[r²SCAN+rVV10] monoclinic thallous selenite in C2, No. 5: density-of-states mass of the electrons = 5.81 mₑ, electron mass in the lightest direction = 1.64 mₑ, electron mass in the heaviest direction = 2.67 mₑ, electrons' distance to the next band at their edge = 0.31 eV, density-of-states mass of the holes = 5.58 mₑ, hole mass in the lightest direction = 1.12 mₑ
[r²SCAN+rVV10] tetragonal lithium aluminium chloride in P-42c, No. 112: density = 1.96 g/cm³, energy above competing phases = -6 meV/atom, cohesive energy = 3.72 eV/atom
[r²SCAN+rVV10] wurtz-kesterite Li2ZnGeSe4: density = 4.21 g/cm³, cohesive energy = 3.37 eV/atom [experiment: density = 4.193 g/cm³ (monoclinic, calculated from X-ray cell)]
[r2SCAN] Hf2Cu in I4/mcm: volume = 18.4 Å³ per atom [experiment: Hf2Cu (I4/mmm): volume = 18.64 Å³/atom (diffraction)]
[r²SCAN+rVV10] triclinic VO2(ClO2) in P1, No. 1: calculated least direct gap = 1.42 eV
[HSE06+D3] antifluorite sodium monoxide: energy of formation = -1.38 eV per atom [experiment: formation enthalpy = -100.9 kcal/mol]
[HSE06] monoclinic aluminum trichloride in C2/m, No. 12: calculated band gap = 6.59 eV
[HSE06] orthorhombic Li2Zn3O4 in Pmm2, No. 25: net moment = 0.00 μB per atom
[r2SCAN] trigonal barium metaniobate in P-3, No. 147: net moment = 0.00 μB per atom
[HSE06] orthorhombic LiH2SI in Pmma, No. 51: calculated band gap = 4.73 eV
[HSE06] monoclinic Rb2Cu2ZrS4 in C2/m, No. 12: calculated least direct gap = 0.91 eV, density = 4.31 g/cm³, energy above competing phases = 20 meV/atom
[r²SCAN+rVV10] trigonal CsCuMgTe2 in P3m1, No. 156: density = 4.88 g/cm³, energy above competing phases = 87 meV/atom, cohesive energy = 3.17 eV/atom
[r2SCAN] monoclinic V3MoH4 in C2/m, No. 12: highest vibration at Γ, without the longitudinal shift = 1584 cm⁻¹, lowest optical vibration = 137 cm⁻¹, frequency of H in step with its own copies = 1380 cm⁻¹
[r²SCAN+rVV10] LaPt2Al3 in P6/mmm: density = 9.17 g/cm³, energy above competing phases = 67 meV/atom, cohesive energy = 5.65 eV/atom, states at Fermi level = 0.49 per eV per atom
[PBEsol] Th2Ge in I4/mcm: logarithmic mean energy of the phonons that couple = 10.3 meV, product of λ and the phonons' mean square energy = 42 meV²
[r2SCAN] RbCaIrH6 in F-43m: energy of formation = -0.54 eV per atom
[r2SCAN] CuSi2P3 in Imm2: density = 3.30 g/cm³, energy above competing phases = -95 meV/atom, cohesive energy = 4.17 eV/atom, states at Fermi level = 0.05 per eV per atom
[r2SCAN] tetragonal MgAuIn4 in P4/nbm, No. 125: energy of formation = -0.17 eV per atom
[r²SCAN+rVV10] Y3GaC in Pm-3m: density = 5.10 g/cm³, energy above competing phases = 8 meV/atom, cohesive energy = 5.37 eV/atom, states at Fermi level = 0.07 per eV per atom
[r²SCAN+rVV10] cubic perovskite cesium trifluorostannate: calculated Kane energy of the transition across the least direct gap = 6.63 eV
[r²SCAN+rVV10, from the Fermi surface] hexagonal PrRh2IrB2 in P6/mmm, No. 191: mean plasma frequency = 4.78 eV
[HSE06] rhombohedral AISe in R-3m, No. 166: calculated band gap = 0.09 eV [experiment: AgInSe2 (chalcopyrite, I-42d): band gap = 1.24 eV (direct)]
[linear response in PBEsol] Li5Ge2 in R-3m: electron-phonon coupling λ = 0.26
[r2SCAN] cubic BC in F-43m, No. 216: energy of formation = 0.48 eV per atom